Computed values

Cd2 Hg2 S1 Te3 (P3m1, #156); r2SCAN; lattice constant a: 4.531 Å; lattice constant c: 14.81 Å; density: 6.561 g/cm³; mean distance to the nearest neighbour: 2.732 Å
Ca1 F2 S1 Sr1 (P4/mmm, #123), superlattice, 2/2 stacking; r2SCAN; mean electron mass: 0.70 electron masses
ordered Sn0.1875Si0.3125Ge0.5 (R3m, #160); LDA; density of states within about 0.4 eV of the Fermi level: 0.076 states/eV per atom
Bi1 Mg2 O6 Sb1 (R-3, #148); PBEsol+U+D3(BJ); elastic Debye temperature: 503.9 K
Cu-Pt-Zn compound CuPt2Zn (I-4m2, #119); HSE03; calculated band gap: 0.00 eV
GaAl4N5 (I4/m), +0.5% uniaxial strain along [001]; PET-OMAD-S (machine-learned potential); mean lattice thermal conductivity at 300 K: 24.25 W/(m K); lattice thermal conductivity across the c axis at 300 K: 23.23 W/(m K); lattice thermal conductivity along the c axis at 300 K: 26.29 W/(m K); mean lattice thermal conductivity at 300 K with a single isotope of each element: 24.41 W/(m K)
In7P6Sb (R3m), +4.5% shear strain between [1-100] and [11-20]; PBEsol; lowest optical phonon at the zone centre (negative if imaginary): 23.84 cm⁻¹
ordered In0.6Al0.4P (R3m, #160); DD-r2SCANH; calculated smallest direct gap: 2.262 eV [measured: In0.6Al0.4P (alloy, P63mc): band gap 2.23 eV (nanostructure, 300 K, photoluminescence)]
ordered In0.5Al0.5Ge (P4/mmm, #123); PBEsol; lowest optical phonon at the zone centre (negative if imaginary): 50.30 cm⁻¹
Nb-Ag-Ru compound NbAgRu (P6_3/mmc, #194); HSE06 (remark: without LO-TO splitting); top optical phonon: 232 cm⁻¹
yttrium copper germanide Y2CuGe (Amm2, #38); PBEsol; bulk modulus: 79 GPa
CuCo5 (P-62m); r2SCAN; lattice constant a: 4.297 Å; lattice constant c: 4.044 Å; density: 9.201 g/cm³; mean distance to the nearest neighbour: 2.474 Å
ordered CdS0.25Se0.75 (R3m, #160), -1% (0001) biaxial strain; HSE06; lowest optical phonon at the zone centre (negative if imaginary): 29.28 cm⁻¹
Al1 In3 N2 P2 (Cm, #8); HSEsol+SOC; calculated band gap: 0.26 eV
zinc zirconate (ZnZrO3) (R-3, #148), keeping the ZnTiO3 lattice; r2SCAN; static permittivity: 14.7
Cd5S4Te (I-4); PBEsol; elastic Debye temperature: 203.0 K
Cs1 H1 Se1 (Ama2, #40); PET-MAD-S 1.6 (machine-learned potential) (remark: without LO-TO splitting); top optical phonon: 2386 cm⁻¹
Zr-Pt compound Zr5Pt3 (P-4m2, #115); PBEsol; bulk modulus: 163 GPa
Hg1 S4 Te2 Zn5 (R3, #146), sheared by +3% between the [11-20] and [0001] axes; PBEsol; lowest optical phonon at the zone centre (negative if imaginary): 40.32 cm⁻¹
Ca-Rh-Pt compound Ca2RhPt3 (R-3m, #166), sheared by +2.25% between the [1-100] and [0001] axes; r2SCAN (remark: without LO-TO splitting); top optical phonon: 239 cm⁻¹
Y-Rh-Cu-Ga compound YRh4CuGa2 (P4/mmm, #123); HSE06; density of states within about 0.2 eV of the Fermi level: 0.301 states/eV per atom
FePt2Rh (I-4m2), at 4 GPa; r2SCAN; net moment: 1.14 μB per atom
molybdenum gallium arsenide MoGaAs (P4/nmm, #129); r2SCAN+SOC; volume: 15.7 Å³ per atom
ZrNb2W3 (P4/mmm), on the lattice of MoNb2W3; HSE06; density of states within about 0.2 eV of the Fermi level: 0.810 states/eV per atom